Calculations on CSi2O6 (C222) with r2SCAN (remark: doubtful: it includes the strain energy of another functional's geometry) yield an enthalpy of formation of -2.2 eV atom⁻¹.
Calculations on BaCaTi2O6 (P4mm) (-2% biaxial strain in the (001) plane) with rigid-ion Morse (force field) (remark: doubtful: it relaxed to a cell whose proportions differ from the given one's by over 8%) yield a volume per atom of 12 Å3/atom.
With rev-vdW-DF2, we obtain for Sn4PtTe10 (P-3m1) (at 2 GPa) a density of electronic states g(E) within roughly 0.4 eV on either side of the Fermi level of 0.533 states/eV per atom.
Calculations on TiSiC2 (P63mc) (+3% biaxial strain parallel to (0001)) with PBEsol yield a relative change in the (0001) interplanar spacing of -1.718 %.
Calculations on the hafnium tungsten nitride HfW2N3 (P2/m) with PBE (remark: doubtful: it relaxed to a cell whose proportions differ from the given one's by over 8%) yield an enthalpy of formation of -0.4 eV atom⁻¹.
Calculations on Zn2SeTe (P3m1) (-3.6% strain along the [0001] axis, no transverse cell relaxation) with PBE yield a directionally averaged hole effective mass (harmonic mean) of 0.258 mₑ, an elastic strain energy of 11.44 meV per atom and an applied uniaxial stress (σ > 0 for tension) of -3.765 GPa.
With PBEsol, we obtain for Ga3AlP3As (Cm) (-1.5% biaxial strain parallel to (010)) (remark: doubtful: the result may have an error that comes from the set-up or the analysis) a directionally averaged hole effective mass (harmonic mean) of 0.236 mₑ.
With PET-OMAD-S (machine-learned potential), we obtain for body-centered cubic Sr a G_VRH of 8.05 GPa, an E_VRH of 19.62 GPa, an elastic stiffness constant C11 of 15.67 GPa, an elastic stiffness constant C12 of 9.59 GPa, an elastic stiffness constant C44 of 15.09 GPa and a VRH Poisson's ratio of 0.218. Measurements on Sr (Fm-3m) find a shear modulus of 6.03 GPa and a Young's modulus of 15.7 GPa. Measurements on Sr (fcc, Fm-3m) find a Poisson's ratio of 0.28 (polycrystal, derived from measured elastic moduli).
With PET-OMat-S (machine-learned potential), we obtain for Fe2Co2PdNi (Cm) a K0 of 176 GPa.
Calculations on LuPb2AsO6 (P4/mmm) with PBEsol yield an a of 4.135 Å, a lattice parameter c of 7.819 Å, a crystal density of 9.443 g cm⁻³ and a ⟨dNN⟩ of 2.120 Å.
With HSE06@PBE, we obtain for the barium zinc molybdenum oxide Ba2ZnMoO6 (Fm-3m) a calculated Eg of 4.1 eV.
With PET-OMAD-S (machine-learned potential), we obtain for ZnSiPAs (P3m1) an elastic stiffness constant C44 of 32.47 GPa.
Calculations on osbornite (TiN) with LDA yield an enthalpy of formation of -2.2 eV atom⁻¹. As measured, it has a formation enthalpy of -338.1 kJ/mol (298 K).
Calculations on PdNi3Ge4 (Pm) with PBEsol yield an enthalpy of formation of -0.4 eV atom⁻¹.
Calculations on fcc Ni with r2SCAN yield a net magnetization of 0.7 μB per atom. When it is measured, the saturation moment per atom is 0.6 μB (bulk value).
Calculations on wurtzite InAs (P63mc) with PBEsol+D3(BJ) yield a frequency of the lowest Γ-point optical mode (negative values denote imaginary frequencies) of 36.63 cm^-1.
With PET-MAD-S 1.6+D3(BJ) (machine-learned potential), we obtain for rock-salt GaN (Fm-3m) (-0.8% uniaxial strain along [111]) an elastic strain energy of 1.032 meV per atom and an applied uniaxial stress (σ > 0 for tension) of -4.316 GPa.
Calculations on InBSb2 (R3m) (pressure: 4.5 GPa) with r2SCAN yield a volume per atom of 24 Å3/atom.
With RPBE, we obtain for the cadmium zinc aluminum oxide CdZnAl4O8 (F-43m) an enthalpy of formation of -2.4 eV atom⁻¹.
With MS2, we obtain for a 2D sheet of Sb2Se3 (in-plane εxx = εyy = -2%) a calculated min. direct gap of 1.036 eV.
With PBE, we obtain for the aluminum scandium tantalum oxide AlScTa2O8 (P2) an effective mass of electrons of 1.84 mₑ.
Calculations on beta-brass (CuZn) (Pm-3m) with LDA (remark: without LO-TO splitting) yield a maximum zone-center phonon frequency (no LO-TO splitting) of 217 cm^-1.
Calculations on the tin zinc oxide Sn3ZnO4 (C2/m) with rev-vdW-DF2 yield an effective mass of electrons of 0.34 mₑ.
With revPBE, we obtain for the hafnium scandium nitride HfSc3N4 (Pm-3m) a volume per atom of 12 Å3/atom.
With r2SCAN+SOC, we obtain for TaZn2 (Fd-3m) a volume per atom of 15 Å3/atom.
Calculations on Y2OTe2 (P-6m2) with PBE (remark: doubtful) yield a static εr of 19.
With PET-MAD-S 1.6 (machine-learned potential), we obtain for the indium gallium aluminum antimonide InGaAl2Sb4 (P3m1) (-1% biaxial strain parallel to (0001)) (remark: without LO-TO splitting) a maximum zone-center phonon frequency (no LO-TO splitting) of 325 cm^-1.
Calculations on the Ru-Ni compound Ru2Ni (P-3m1) with PBEsol yield a density of electronic states g(E) within roughly 0.2 eV on either side of the Fermi level of 1.390 states/eV per atom, a mean magnitude of the group velocity on the Fermi surface of 3.636 10⁵ m/s, a G_VRH of 142.9 GPa, an E_VRH of 368.1 GPa, an elastic stiffness constant C11 of 525.1 GPa and an elastic stiffness constant C12 of 221.0 GPa.
Calculations on the Fe-Pd compound FePd (R-3m) (-1% biaxial strain parallel to (10-10)) with PBE yield an a of 2.742 Å, a lattice parameter c of 12.93 Å, a crystal density of 9.704 g cm⁻³, a ⟨dNN⟩ of 2.667 Å, a shortest Fe–X distance (X in the first shell) of 2.667 Å and a d_max from Fe to its first coordination shell of 2.742 Å.
Calculations on B1 CsI ((001) in-plane biaxial strain of +3%, no out-of-plane cell relaxation) with MACE-MPA-0 (machine-learned potential) (remark: without LO-TO splitting) yield a maximum zone-center phonon frequency (no LO-TO splitting) of 66 cm^-1. As measured, unstrained CsI (Pm-3m) has a highest zone-centre phonon of 63.7 cm⁻¹ (give or take 1.7).
With HSE06@PBE, we obtain for In2AlAs3 (Cc) (-1% biaxial strain in the (010) plane) a calculated min. direct gap of 1.088 eV.
With PBEsol, we obtain for the iridium silicide IrSi (Pm-3m) (in the unit cell of CoSi) a density of electronic states g(E) within roughly 0.2 eV on either side of the Fermi level of 0.900 states/eV per atom.